Zr₆PtAl₂ (P-62m) by PBEsol => density of states within about 0.2 eV of the Fermi level 1.099 states/eV per atom, shear modulus (Hill average) 51.70 GPa, Young's modulus (Hill average) 134.9 GPa, elastic constant C11 189.8 GPa, elastic constant C12 87.26 GPa, elastic constant C13 78.00 GPa
YScAl₂N₄ (R3m) by PBEsol => formation energy -1.50 eV per atom
zinc oxide (F-43m), under uniaxial strain of -1.2% in the [001] direction by PBEsol => energy relative to the unstrained cell 0.296 meV/atom, uniaxial stress, positive in tension -0.632 GPa
Ge₃O₄ (P2₁/c), +1.5% axial strain along [001] at fixed cross-section by DD-RSH-CAM => theoretical band gap 3.78 eV
HgZn3SeTe3 (Amm2) by PBEsol => shear modulus (Hill average) 20.13 GPa, Young's modulus (Hill average) 53.16 GPa, Poisson's ratio (Hill average) 0.321, longitudinal speed of sound in a polycrystal 3.466 km/s, transverse speed of sound in a polycrystal 1.780 km/s, elastic Debye temperature 195.3 K
ScBS₃ (R-3c) by PBEsol => theoretical band gap 1.25 eV
La₂Zn₃InAl₄ (Amm2) by HSE06 => theoretical band gap 0.00 eV
Ca₂LaBiO₆ (C2/m) by r²SCAN+D3(BJ)-ATM (remark: without LO-TO splitting) => highest zone-center phonon frequency 645 cm⁻¹
β-indium monoselenide, under uniaxial strain of +2% in the [1-100] direction by optB88-vdW (remark: without LO-TO splitting) => highest zone-center phonon frequency 212 cm⁻¹ [expt.: unstrained InSe (P63/mmc): highest zone-centre phonon = 226.7 cm⁻¹ (single crystal, Raman)]
MnPtO₄ (I4₁md) by r2SCAN (remark: not the ground state) => density 8.643 g/cm³, mean distance to the nearest neighbour 1.897 Å, lattice constant a 6.330 Å, lattice constant c 6.024 Å, mean distance from the Mn site to its 6 nearest neighbours 1.900 Å
Zr5GeTa2C2 (I4/mmm) by r²SCAN+SOC => density of states within about 0.4 eV of the Fermi level 0.741 states/eV per atom
B1 lead(II) sulfide by MACE-MPA-0 (machine-learned potential) (remark: without LO-TO splitting) => highest zone-center phonon frequency 24 cm⁻¹ [expt.: highest zone-centre phonon = 65.04 cm⁻¹ (300 K, zone-centre TO phonon)]
LaY3O4Br2I2 (I4mm) by r²SCAN+D3(BJ)-ATM => formation energy -3.27 eV per atom
HfZrPtS₆ (P3m1) by BEEF-vdW => mean electron effective mass 0.71 electron masses
hexagonal molybdenum phosphide, under biaxial strain of -2% in the (11-20) plane by PET-OMat-S (machine-learned potential) => volume 14.2 Å³ per atom [expt.: unstrained MoP (P-6m2): volume = 14.35 Å³/atom (diffraction)]
AuScTe₂ (I-42d) by SOGGA (remark: without LO-TO splitting) => highest zone-center phonon frequency 242 cm⁻¹